chalcopyrite zinc silicon nitride, biaxially strained by +2% in the (110) plane / HSE06 (remark: without LO-TO splitting) / top zone-centre optical mode: 877 cm^-1
1T-niobium ditelluride, -1% uniaxial strain parallel to [1-100] / HSE06+D3(BJ) (remark: without LO-TO splitting) / top zone-centre optical mode: 284 cm^-1; vs measured: unstrained NbTe2 (monoclinic distorted 1T, C2/m): highest zone-centre phonon 254.1 cm⁻¹ (Raman spectroscopy)
In4Cu4BiSb3 in P-43m / PBEsol (remark: without LO-TO splitting) / top zone-centre optical mode: 157 cm^-1
ZnSn4S2Se3 in Imm2, orthorhombic, fixed Cd4ZnS2Se3 cell / PBEsol (remark: without LO-TO splitting) / top zone-centre optical mode: 308 cm^-1
TiHf2Hg in P4/mmm, tetragonal / WC (remark: without LO-TO splitting) / top zone-centre optical mode: 244 cm^-1
NbTaZr2Ge2 in Immm, orthorhombic, biaxially strained by -3% in the (001) plane / HSE06 (remark: without LO-TO splitting) / top zone-centre optical mode: 306 cm^-1
GaSeI in C2/m, monoclinic, fixed AlSeI cell / r2SCAN+D3(BJ) (remark: without LO-TO splitting) / top zone-centre optical mode: 285 cm^-1
InCuGeS4 in I-4, tetragonal, biaxially strained by +2% in the (100) plane / r2SCAN (remark: without LO-TO splitting) / top zone-centre optical mode: 374 cm^-1
c-zirconium(IV) nitride / r2SCAN (remark: without LO-TO splitting) / top zone-centre optical mode: 676 cm^-1
InSn3O in Pm-3m, cubic, (001) biaxial strain, ε∥ = +2%, ε⊥ = 0 / r2SCAN (remark: without LO-TO splitting) / top zone-centre optical mode: 70 cm^-1
L12-ordered CuAu3, (110) biaxial strain, ε∥ = +2%, ε⊥ = 0 / HSE06 (remark: without LO-TO splitting) / top zone-centre optical mode: 141 cm^-1
HfSSe in P3m1, trigonal, (0001) biaxial strain, ε∥ = -2.4%, ε⊥ = 0 / rVV10 (remark: without LO-TO splitting) / top zone-centre optical mode: 324 cm^-1
AlHgPSe in R3m, rhombohedral / PET-OMat-S (machine-learned potential) (remark: without LO-TO splitting) / top zone-centre optical mode: 391 cm^-1
chalcopyrite cadmium germanium phosphide, (001) biaxial strain, ε∥ = +1%, ε⊥ = 0 / HSE06 (remark: without LO-TO splitting) / top zone-centre optical mode: 383 cm^-1
AlBaSr2 in P4mm, tetragonal / PBEsol (remark: without LO-TO splitting) / top zone-centre optical mode: 178 cm^-1
ordered Ge0.5Si2.5C in Pmm2, orthorhombic, +1.2% uniaxial strain parallel to [100] / GFN1-xTB (tight binding) (remark: without LO-TO splitting) / top zone-centre optical mode: 547 cm^-1
Y2In2S in R-3m, -1% biaxial strain in the (0001) plane / PBEsol (remark: without LO-TO splitting) / top zone-centre optical mode: 332 cm^-1
Ta3Zr3SiAs2 in P-62m, hexagonal / SevenNet-0 (machine-learned potential) (remark: without LO-TO splitting) / top zone-centre optical mode: 374 cm^-1
monoclinic WO3 in P21/c, -3% uniaxial strain along [100], other dimensions held / r2SCAN (remark: without LO-TO splitting) / top zone-centre optical mode: 1073 cm^-1
barium oxide in P42/mnm, tetragonal / PBEsol (remark: without LO-TO splitting) / top zone-centre optical mode: 386 cm^-1; vs measured: BaO (Fm-3m): highest zone-centre phonon 146 cm⁻¹ (infrared TO mode)
HfCu3 in Pm-3m, on the lattice of VCu3 / HSE06 (remark: without LO-TO splitting) / top zone-centre optical mode: 216 cm^-1
ZnAu2SiTe4 in I-4, tetragonal, fixed Ag2ZnSiTe4 cell / PBEsol (remark: without LO-TO splitting) / top zone-centre optical mode: 314 cm^-1
PdSe2I6 in P-1, triclinic, P = 4 GPa / HSE06+D3 (remark: without LO-TO splitting) / top zone-centre optical mode: 254 cm^-1
TiHf2Se6 in C2/m, monoclinic / rVV10 (remark: without LO-TO splitting) / top zone-centre optical mode: 246 cm^-1